crystal	symmetry	case	functional	result	measured
Ta2WNbP4	P-6m2, no. 187	-	DFT-r2SCAN	ρ_ph(300 K) in the ab plane 26.30 μΩ cm; phonon-limited electrical resistivity ρ_c at 300 K 22.51 μΩ cm; electron-phonon coupling constant λ 0.223; mean free path l_e of conduction electrons at 300 K 11.15 nm	-
MgAu2ZnAl	P3m1, no. 156	-	DFT-r2SCAN	ρ_ph(300 K) in the ab plane 7.940 μΩ cm; phonon-limited electrical resistivity ρ_c at 300 K 8.930 μΩ cm; electron-phonon coupling constant λ 0.282; mean free path l_e of conduction electrons at 300 K 18.48 nm	-
LiRh6Si4	P-6m2, no. 187	-	DFT-r2SCAN	ρ_ph(300 K) in the ab plane 36.99 μΩ cm; phonon-limited electrical resistivity ρ_c at 300 K 19.88 μΩ cm; electron-phonon coupling constant λ 0.194; mean free path l_e of conduction electrons at 300 K 10.28 nm	-
Ti3HfIn2	P4/mmm	-	DFT-r2SCAN	ρ_ph(300 K) in the ab plane 22.67 μΩ cm; electron-phonon coupling constant λ 0.294; mean free path l_e of conduction electrons at 300 K 5.496 nm	-
LaNi2P2	I4/mmm, no. 139	at p = 2.5 GPa	DFT-PBEsol	ρ_ph(300 K) in the ab plane 26.06 μΩ cm; phonon-limited electrical resistivity ρ_c at 300 K 15.79 μΩ cm; electron-phonon coupling constant λ 0.318; mean free path l_e of conduction electrons at 300 K 8.273 nm	LaNi2P2 (I4/mmm) at ambient pressure: resistivity = 152 μΩ cm (polycrystal, 300 K, four-probe ac)
MgLaZn2Ga	I-4m2, no. 119	-	DFT-r2SCAN	ρ_ph(300 K) in the ab plane 25.40 μΩ cm; phonon-limited electrical resistivity ρ_c at 300 K 28.42 μΩ cm; electron-phonon coupling constant λ 0.429; mean free path l_e of conduction electrons at 300 K 6.317 nm	-
Hf2Se	P63/mmc	-	DFT-r2SCAN	ρ_ph(300 K) in the ab plane 49.65 μΩ cm; phonon-limited electrical resistivity ρ_c at 300 K 132.8 μΩ cm; electron-phonon coupling constant λ 0.256; mean free path l_e of conduction electrons at 300 K 5.591 nm	-
Nb4InZnC2	P-6m2, no. 187	-	DFT-r2SCAN	ρ_ph(300 K) in the ab plane 36.05 μΩ cm; phonon-limited electrical resistivity ρ_c at 300 K 55.41 μΩ cm; electron-phonon coupling constant λ 0.406; mean free path l_e of conduction electrons at 300 K 5.094 nm	-
SrMgAg	P4/nmm, no. 129	-	DFT-r2SCAN	ρ_ph(300 K) in the ab plane 10.80 μΩ cm; phonon-limited electrical resistivity ρ_c at 300 K 32.44 μΩ cm; electron-phonon coupling constant λ 0.322; mean free path l_e of conduction electrons at 300 K 11.01 nm	-
Sc4SnO2Se	P-6m2, no. 187	-	DFT-r2SCAN	ρ_ph(300 K) in the ab plane 32.33 μΩ cm; phonon-limited electrical resistivity ρ_c at 300 K 231.6 μΩ cm; electron-phonon coupling constant λ 0.586; mean free path l_e of conduction electrons at 300 K 4.444 nm	-
Sc3RuRh2Ga3	P-62m, no. 189	-	DFT-r2SCAN	ρ_ph(300 K) in the ab plane 86.29 μΩ cm; phonon-limited electrical resistivity ρ_c at 300 K 42.59 μΩ cm; electron-phonon coupling constant λ 0.705; mean free path l_e of conduction electrons at 300 K 2.934 nm	-
Mg2HfIn	P4/mmm	-	DFT-r2SCAN	ρ_ph(300 K) in the ab plane 13.77 μΩ cm; phonon-limited electrical resistivity ρ_c at 300 K 15.22 μΩ cm; electron-phonon coupling constant λ 0.194; mean free path l_e of conduction electrons at 300 K 13.83 nm	-
RuPt2	I4/mmm, no. 139	-	DFT-PBEsol	ρ_ph(300 K) in the ab plane 8.630 μΩ cm; phonon-limited electrical resistivity ρ_c at 300 K 12.80 μΩ cm; electron-phonon coupling constant λ 0.438; mean free path l_e of conduction electrons at 300 K 5.430 nm	-
Cu6InAl	P-6m2	-	DFT-r2SCAN	ρ_ph(300 K) in the ab plane 5.733 μΩ cm; phonon-limited electrical resistivity ρ_c at 300 K 3.990 μΩ cm; electron-phonon coupling constant λ 0.291; mean free path l_e of conduction electrons at 300 K 17.45 nm	-
HfPd2P2	P-3m1, no. 164	-	DFT-r2SCAN	ρ_ph(300 K) in the ab plane 25.49 μΩ cm; phonon-limited electrical resistivity ρ_c at 300 K 24.36 μΩ cm; electron-phonon coupling constant λ 0.679; mean free path l_e of conduction electrons at 300 K 3.839 nm	-
Ca4Ga2Al	R-3m, no. 166	-	DFT-r2SCAN	ρ_ph(300 K) in the ab plane 37.79 μΩ cm; phonon-limited electrical resistivity ρ_c at 300 K 54.31 μΩ cm; electron-phonon coupling constant λ 0.322; mean free path l_e of conduction electrons at 300 K 7.042 nm	-
ZrTa2SiC2	P63mc, no. 186	lattice parameters set to ZrTa2AlC2 values	DFT-PBEsol	ρ_ph(300 K) in the ab plane 60.06 μΩ cm; phonon-limited electrical resistivity ρ_c at 300 K 74.19 μΩ cm; electron-phonon coupling constant λ 0.870; mean free path l_e of conduction electrons at 300 K 2.609 nm	-
Ru2Ni	P-3m1, no. 164	+2.4% equibiaxial strain in (0001), other strain components zero	DFT-r2SCAN	ρ_ph(300 K) in the ab plane 20.04 μΩ cm; phonon-limited electrical resistivity ρ_c at 300 K 30.23 μΩ cm; electron-phonon coupling constant λ 0.959; mean free path l_e of conduction electrons at 300 K 2.452 nm	-
TaNb2Ga	P4/mmm, no. 123	-	DFT-r2SCAN	ρ_ph(300 K) in the ab plane 24.65 μΩ cm; phonon-limited electrical resistivity ρ_c at 300 K 17.36 μΩ cm; electron-phonon coupling constant λ 0.252; mean free path l_e of conduction electrons at 300 K 8.582 nm	-
RhPdCu6	P4/mmm	on the lattice of RhNiCu6	DFT-r2SCAN	ρ_ph(300 K) in the ab plane 6.368 μΩ cm; phonon-limited electrical resistivity ρ_c at 300 K 5.750 μΩ cm; electron-phonon coupling constant λ 0.199; mean free path l_e of conduction electrons at 300 K 17.02 nm	-
TaNi6In	P4/mmm, no. 123	-	DFT-r2SCAN	ρ_ph(300 K) in the ab plane 12.89 μΩ cm; phonon-limited electrical resistivity ρ_c at 300 K 15.01 μΩ cm; electron-phonon coupling constant λ 0.059; mean free path l_e of conduction electrons at 300 K 35.34 nm	-
RuB	P63/mmc	-	DFT-r2SCAN	ρ_ph(300 K) in the ab plane 6.610 μΩ cm; phonon-limited electrical resistivity ρ_c at 300 K 36.91 μΩ cm; electron-phonon coupling constant λ 0.269; mean free path l_e of conduction electrons at 300 K 12.74 nm	-
AgAl5	P4/mmm, no. 123	-	DFT-PBEsol	ρ_ph(300 K) in the ab plane 3.988 μΩ cm; phonon-limited electrical resistivity ρ_c at 300 K 8.375 μΩ cm; electron-phonon coupling constant λ 0.423; mean free path l_e of conduction electrons at 300 K 14.63 nm	-
Ca3PdAl3Ge2	P-62m, no. 189	-	DFT-r2SCAN	ρ_ph(300 K) in the ab plane 30.92 μΩ cm; phonon-limited electrical resistivity ρ_c at 300 K 43.64 μΩ cm; electron-phonon coupling constant λ 0.339; mean free path l_e of conduction electrons at 300 K 8.938 nm	-